| Formula | Symmetry | lab value | Theory | Smallest direct gap from eigenvalue self-consistent GW0 [eV] |
|---|---|---|---|---|
| Mg3N2 | Ia-3, #206 | band gap = 2.8 eV | evGW0 from r2SCAN | 3.44 |
| In3As2P | I-4m2, #119 | In3As2P (alloy, F-43m): band gap = 0.7 eV (0 K, transmission edge and photoluminescence) | evGW0 from r2SCAN | 0.73 |
| zinc blende BP | - | BP (F-43m): smallest direct gap = 4.25 eV (film, photo- and electroreflectance) | evGW0 from r2SCAN | 4.61 |
| S10As8O12 | Cm, #8 | - | evGW0 from r2SCAN | 2.82 |